First-principles data

DFT (r2SCAN) predicts that Fe3B2 (space group P4/mbm) (remark: doubtful) has a formation energy of -0.25 eV atom⁻¹. DFT (PBEsol) gives Ta$_4$Hf$_3$VC$_6$ (space group P1, no. 1) a formation energy of -0.77 eV atom⁻¹. hybrid DFT (HSE06) predicts that Y4SiSbTe2 (space group No. 10) has a formation energy of -1.44 eV atom⁻¹. When Bi2S3 (Pnma) is measured, the formation enthalpy is -143.1 kJ/mol (298 K, tabulated standard enthalpy of formation). DFT (r2SCAN) gives bismuth sulphide (Bi$_2$S$_3$) (space group R-3c, no. 167) a formation energy of -0.40 eV atom⁻¹. hybrid DFT (HSE06) predicts that Sc4FeAl3 (space group P4/mmm) (remark: doubtful: it includes the strain energy of another functional's geometry) has a formation energy of -0.34 eV atom⁻¹. DFT (r2SCAN) gives SrFe$_2$NAs (space group Cmcm, no. 63) a formation energy of -0.34 eV atom⁻¹. DFT (r2SCAN) predicts that CuNiV$_2$O$_7$ (space group Cc, no. 9) has a formation energy of -1.96 eV atom⁻¹. DFT (PBEsol) predicts that Y$_6$Ga$_2$SeS$_{11}$ (space group Cm, no. 8) has a formation energy of -1.80 eV atom⁻¹. DFT (r2SCAN) gives SrAu$_3$Sn$_2$ (space group C2/m, no. 12) a formation energy of -0.48 eV atom⁻¹. r2SCAN+rVV10 predicts that YTaN$_2$O (space group Pnma, no. 62) (remark: doubtful: it includes the strain energy of another functional's geometry) has a formation energy of -2.27 eV atom⁻¹. DFT (PBEsol) gives Ta$_6$VC$_7$ (space group R-3m, no. 166) a formation energy of -0.65 eV atom⁻¹. WC gives Pt$_3$AuZn$_4$ (space group P4/mmm, no. 123) (remark: doubtful: it includes the strain energy of another functional's geometry) a formation energy of -0.51 eV atom⁻¹. DFT (PBEsol) predicts that Cd$_8$La$_2$LiZn (space group Pmm2, no. 25) has a formation energy of -0.24 eV atom⁻¹. hybrid DFT (HSE06) predicts that SnSi$_3$Se$_8$ (space group C2, no. 5) has a formation energy of -0.47 eV atom⁻¹. DFT (PBEsol) predicts that Ga$_4$BP$_4$Sb (space group R3m, no. 160) has a formation energy of -0.09 eV atom⁻¹. DFT (r2SCAN) gives Zr$_4$NO (space group I4$_1$md, no. 109) (remark: doubtful: it includes the strain energy of another functional's geometry) a formation energy of -1.69 eV atom⁻¹.